ordered Ga0.8Al0.2N (Cm, no. 8) by GFN1-xTB (tight binding) → shear modulus (Hill average) 53.90 GPa, Young's modulus (Hill average) 136.6 GPa
Fe2Pd (P-6m2, no. 187) by EAM (force field) → shear modulus (Hill average) 43.15 GPa, Young's modulus (Hill average) 117.2 GPa, elastic constant C11 213.4 GPa, elastic constant C12 135.8 GPa, elastic constant C13 82.57 GPa, elastic constant C33 213.4 GPa
NiPd2PtSi4 (Pm, no. 6) by PET-OMat-S (machine-learned potential) → shear modulus (Hill average) 58.63 GPa, Young's modulus (Hill average) 155.9 GPa
B2HfNb (Pmn2_1, no. 31) by PET-OMAD-S (machine-learned potential) → shear modulus (Hill average) 156.1 GPa, Young's modulus (Hill average) 373.1 GPa
GeN2Zn (R3m, no. 160) by PBE+D3(BJ) → shear modulus (Hill average) 74.93 GPa, Young's modulus (Hill average) 193.6 GPa, elastic constant C11 270.2 GPa, elastic constant C12 114.3 GPa, elastic constant C13 78.30 GPa, elastic constant C33 311.3 GPa
AsIn3PSb (P3m1, no. 156) by PBEsol → shear modulus (Hill average) 24.00 GPa, Young's modulus (Hill average) 62.51 GPa, elastic constant C11 87.95 GPa, elastic constant C12 37.33 GPa, elastic constant C13 30.88 GPa, elastic constant C33 99.61 GPa
ordered CdS0.5Se0.5 (R3m, no. 160) by PET-OMAD-S (machine-learned potential) → shear modulus (Hill average) 15.24 GPa, Young's modulus (Hill average) 41.86 GPa, elastic constant C11 80.52 GPa, elastic constant C12 44.21 GPa, elastic constant C13 39.85 GPa, elastic constant C33 86.38 GPa
ordered HgS0.5Se0.5 (P3m1, no. 156) by PBEsol (remark: doubtful) → shear modulus (Hill average) 14.04 GPa, Young's modulus (Hill average) 38.81 GPa, elastic constant C11 74.01 GPa, elastic constant C12 48.90 GPa, elastic constant C13 39.61 GPa, elastic constant C33 87.93 GPa
Al5Nb (R-3c, no. 167) by MACE-MPA-0 (machine-learned potential) → shear modulus (Hill average) 74.76 GPa, Young's modulus (Hill average) 188.0 GPa, elastic constant C11 200.9 GPa, elastic constant C12 84.84 GPa, elastic constant C13 75.63 GPa, elastic constant C33 304.3 GPa
O6PbSrTi2 (Pmm2, no. 25) by PBE → shear modulus (Hill average) 38.53 GPa, Young's modulus (Hill average) 94.69 GPa, Poisson's ratio (Hill average) 0.229, longitudinal speed of sound in a polycrystal 4.333 km/s, transverse speed of sound in a polycrystal 2.571 km/s
C2SiTa (P-4m2, no. 115) by PET-OMat-S (machine-learned potential) → shear modulus (Hill average) 57.13 GPa, Young's modulus (Hill average) 155.7 GPa, elastic constant C11 310.9 GPa, elastic constant C12 83.51 GPa, elastic constant C13 152.1 GPa, elastic constant C33 311.7 GPa
CoNiO6Ti2 (R3, no. 146) by MACE-MPA-0 (machine-learned potential) → shear modulus (Hill average) 72.37 GPa, Young's modulus (Hill average) 191.4 GPa, elastic constant C11 305.4 GPa, elastic constant C12 152.0 GPa, elastic constant C13 112.9 GPa, elastic constant C33 260.4 GPa
In8S2Se3Te3 (P3m1, no. 156) by PET-OMat-S+D3(BJ) (machine-learned potential) → shear modulus (Hill average) 13.34 GPa, Young's modulus (Hill average) 34.51 GPa, elastic constant C11 58.05 GPa, elastic constant C12 21.75 GPa, elastic constant C13 14.25 GPa, elastic constant C33 40.41 GPa
zinc-blende InP by optB88-vdW → shear modulus (Hill average) 30.20 GPa, Young's modulus (Hill average) 77.55 GPa, elastic constant C11 85.98 GPa, elastic constant C12 46.84 GPa, elastic constant C44 40.39 GPa; vs expt.: shear modulus 34 GPa, Young's modulus 89 GPa, C11 101.1 GPa, C12 57.6 GPa (single crystal, 298 K), C44 46 GPa (single crystal, 298 K)
AgCl2Li (R-3m, no. 166) by PET-OMat-S (machine-learned potential) → shear modulus (Hill average) 4.53 GPa, Young's modulus (Hill average) 13.03 GPa, elastic constant C11 46.14 GPa, elastic constant C12 26.21 GPa, elastic constant C13 27.16 GPa, elastic constant C33 56.50 GPa
NbTaTi2W4 (P2/m, no. 10) by PET-OMat-S (machine-learned potential) → shear modulus (Hill average) 53.03 GPa, Young's modulus (Hill average) 146.5 GPa